Computed values

According to r2SCAN+U, trigonal Ba<sub>3</sub>Fe<sub>2</sub>MoO<sub>9</sub> [P-3m1] has a volume per atom of 13 A^3/atom.
At the r2SCAN+rVV10 level, rhombohedral I<sub>4</sub>InRb [R3c] shows a volume per atom of 46 A^3/atom. As measured, I4InRb (R3c) has a volume of 47.20 Å³/atom (diffraction).
At the r2SCAN level, hexagonal HoTc<sub>2</sub> [P6<sub>3</sub>/mmc] shows a volume per atom of 18 A^3/atom.
At the r2SCAN level, tetragonal Ni<sub>4</sub>Pt<sub>5</sub> [I4/mmm] shows a volume per atom of 14 A^3/atom.
According to r2SCAN+U, AgFe2F8 [C2/m] has a volume per atom of 12 A^3/atom.
According to r2SCAN, LaPtGa [P63/mmc] has a volume per atom of 23 A^3/atom.
At the r2SCAN+rVV10 level, C26H28Cl2CuN4Se4 [P-1] shows a volume per atom of 11 A^3/atom.
At the r2SCAN+rVV10 level, cubic ordered Cs<sub>0.25</sub>Rb<sub>0.75</sub>Cl [Pm-3m] shows a volume per atom of 37 A^3/atom.
At the r2SCAN+U level, cubic F<sub>6</sub>InV [Fm-3m] shows a volume per atom of 16 A^3/atom.
According to r2SCAN+rVV10, monoclinic Cl<sub>8</sub>HfSr<sub>2</sub> [C2/m] has a volume per atom of 28 A^3/atom.
According to r2SCAN+U, monoclinic BaCoO<sub>6</sub>Se<sub>2</sub> [C2/c] has a volume per atom of 17 A^3/atom.
At the r2SCAN level, monoclinic Al<sub>2</sub>Ti<sub>5</sub> [C2/m] shows a volume per atom of 17 A^3/atom.
At the r2SCAN level, tetragonal AlBa<sub>5</sub> [P4/mmm] shows a volume per atom of 56 A^3/atom.
At the r2SCAN level, orthorhombic Bi<sub>2</sub>BrF<sub>5</sub> [Immm] shows a volume per atom of 17 A^3/atom.
At the r2SCAN+rVV10 level, C3H8N4O2 [P21/c] shows a volume per atom of 8 A^3/atom. When it is measured, the volume is 9.07 Å³/atom (293 K, diffraction).
According to r2SCAN+rVV10, monoclinic HfRb<sub>2</sub>Se<sub>6</sub>Y<sub>2</sub> [C2/m] has a volume per atom of 31 A^3/atom.
At the r2SCAN level, Ba2Pd6GaGe [C2/m] shows a volume per atom of 22 A^3/atom.
At the r2SCAN+rVV10 level, BaMg2P2 [Fddd] shows a volume per atom of 25 A^3/atom.
According to r2SCAN+U, MgCo4P12O36 [P1] has a volume per atom of 12 A^3/atom.
According to r2SCAN+rVV10, rhombohedral ordered Cs<sub>0.5</sub>Na<sub>0.5</sub>SnBr<sub>3</sub> [R3] has a volume per atom of 36 A^3/atom.
At the r2SCAN level, Mg3Co7B2 [R-3m] shows a volume per atom of 12 A^3/atom.
According to r2SCAN, tetragonal Ge<sub>2</sub>HgLa<sub>2</sub> [P4/mbm] has a volume per atom of 26 A^3/atom.
At the r2SCAN+rVV10 level, orthorhombic La<sub>3</sub>NSi [Pnma] shows a volume per atom of 25 A^3/atom.
According to r2SCAN, tetragonal Pd<sub>2</sub>SbSnSr [P4/nmm] has a volume per atom of 23 A^3/atom.
According to r2SCAN+U, trigonal CoO<sub>6</sub>TeZn [P-31c] has a volume per atom of 10 A^3/atom.
According to r2SCAN, orthorhombic Ba<sub>3</sub>Bi<sub>2</sub>Sn<sub>9</sub> [Immm] has a volume per atom of 33 A^3/atom.
According to r2SCAN+rVV10, monoclinic C<sub>16</sub>H<sub>14</sub>I<sub>2</sub>N<sub>2</sub> [P2<sub>1</sub>/c] has a volume per atom of 12 A^3/atom.
According to r2SCAN, Ca3Zn3Ga2 [Cmcm] has a volume per atom of 22 A^3/atom.
According to r2SCAN+U, Fe2(SeO4)3 [R-3] has a volume per atom of 14 A^3/atom.
At the r2SCAN level, orthorhombic Ge<sub>8</sub>Mn<sub>11</sub> [Pnma] shows a volume per atom of 14 A^3/atom.
At the r2SCAN level, cubic barium digermanide [P4<sub>3</sub>32] shows a volume per atom of 28 A^3/atom. Experimentally, BaGe2 (I41/amd) has a volume of 27.76 Å³/atom (diffraction).
According to r2SCAN, orthorhombic Pb<sub>4</sub>Sr<sub>5</sub> [Pnma] has a volume per atom of 38 A^3/atom.